Computed values

Calculations on a (1 0 0) slab of Sc2O3 in C2/m (11.3 Å film) with MS2 yield an ionization potential (IP) of 6.61 eV.

Calculations on a (0 0 1) slab of MgGeO3 in C2/m (17.2 Å film) with PBE yield an ionization potential (IP) of 6.26 eV.

With PBE, we obtain for a neutral S vacancy in a sheet of SnS2 (36-atom cell) (remark: doubtful) an ionization potential (IP) of 6.01 eV.

With HSE06@PBE, we obtain for a (110) film of InSb (about 12 Å thick, with P for the outermost Sb) an ionization potential (IP) of 5.01 eV.

With rev-vdW-DF2, we obtain for a (1 1 0) slab of Al2YN3 in Cmc21 (10.0 Å film) an ionization potential (IP) of 4.01 eV.

With WC, we obtain for a (11-20) slab of AlGa3N4 in P3m1 (8.0 Å film) an ionization potential (IP) of 5.80 eV.

Calculations on an ultrathin sheet of Al2TeSe with PBE (remark: doubtful) yield an ionization potential (IP) of 5.31 eV.

Calculations on a (1 0 0) slab of AgLi4Cl5 in I4/mmm (5.6 Å film) with PBE yield an ionization potential (IP) of 4.78 eV.

Calculations on a (11-20) slab of Cd2SeTe in P3m1 (4.4 Å film) with LDA yield an ionization potential (IP) of 5.84 eV.

Calculations on a (11-20) slab of Mg5S3Se2 in R3m (8.2 Å film) with HSE06 yield an ionization potential (IP) of 6.98 eV.

Calculations on the (0001) surface of SnO2 in P3121 (10.4 Å film) with PBEsol yield an ionization potential (IP) of 7.38 eV. Experimentally, SnO2 (P42/mnm) has an ionisation energy of 7.9 eV.

Calculations on an ultrathin sheet of 3R-MoS2 (1 layer) with PBE+rVV10L yield an ionization potential (IP) of 5.95 eV. As measured, MoS2 (2H monolayer, P63/mmc) has an ionisation energy of 6.02 eV (monolayer, UPS).

Calculations on a (11-20) slab of SnGeSSe in R3m (6.0 Å film) with PBEsol yield an ionization potential (IP) of 4.44 eV.

Calculations on the (100) surface of GaNO4 in I-4 (9.1 Å film) with PBEsol yield an ionization potential (IP) of 7.69 eV.

With PBE+D3(BJ), we obtain for an ultrathin sheet of bulk Janus 3R-MoSSe (1 layer) (remark: doubtful) an ionization potential (IP) of 5.97 eV.

Calculations on a (11-20) slab of Al2AsSb in P3m1 (6.3 Å film) with HSEsol yield an ionization potential (IP) of 5.58 eV.